| compound | symmetry | system | functional | calculated band gap [eV] | measured |
|---|---|---|---|---|---|
| Ba2LaTaO6 | R-3 | - | HSE03 | 4.89 | - |
| HfZr2S6 | - | ultrathin sheet, +1.5% uniaxial strain in its plane, at right angles to a shortest lattice vector | WC | 1.05 | - |
| MoSSe | P-6m2 | - | PBE0@PBE | 1.85 | MoSSe (P3m1): optical gap 1.68 eV (film, 1 layer, photoluminescence) |
| β-quartz GeO2 | P6222 | - | HSE06@PBE | 4.86 | GeO2 (rutile, P42/mnm): band gap 4.68 eV (10 K, optical absorption) |